First-principles data

crystal	symmetry	system	functional	remark	result	measured
tetragonal Cd5OS4	I-4m2	-	HSE06 with spin-orbit coupling where it matters, over all directions	-	conduction-band effective mass 0.18 m0	-
MgWO4	C2/m	-	r²SCAN+U	-	static relative permittivity 8.4	MgWO4 (P2/c): static permittivity = 18 (298 K, eps11 component, 5-500 kHz)
monoclinic CdZnSb3As	P21/c	-	derived from AMSET without the carriers' screening of phonons (r²SCAN's bands fitted to HSE06's, with spin-orbit coupling), and from the phonons' Boltzmann equation (r²SCAN)	-	maximum n-type thermoelectric figure of merit at 600 K (κL scaled from 300 K) 0.54	-
triclinic Ba5Ni6O12	P1	-	r²SCAN+U	-	heat of formation -1.79 eV/atom	-
rhombohedral Ca3IrO6	R-3	-	r²SCAN with independent particles and HSE06's gap, where absorption reaches 1 per μm	-	photon energy at which the absorption coefficient reaches 1 μm⁻¹ 2.31 eV	-
monoclinic Tl2SiTe2Se	P21/c	temperature: 600, bands: hse06, carriers: electrons, doping: 19	r²SCAN's bands fitted to HSE06's (with spin-orbit coupling)	-	input bandgap (HSE06+SOC) 0.88 eV	-
rhombohedral dititanium carbide	R-3m	-	vdW-DF3-opt2	-	magnetic moment 0.00 μB per atom	-
tetragonal Y2TaIr2PtSb3	I-4m2	(001) face	DFT (r2SCAN)	may be polar	surface energy per unit area 1.30 J m-2	-
tetragonal Cu3Be2Zn	P4/mmm	-	DFT (r2SCAN)	-	cell volume per atom 10.5 Å3/atom	-
tetragonal NaAlTe2	I4/mcm	-	hybrid DFT (HSE06)	-	computed min. direct gap 2.03 eV	-
trigonal Fe5Ge6Te6	P-3m1	-	DFT (r2SCAN)	-	incompressibility 32 GPa	-
monoclinic zirconium dioxide	C2/m	-	r²SCAN0	-	cell volume per atom 14.6 Å3/atom	ZrO2 (P21/c): volume = 11.88 Å³/atom (diffraction)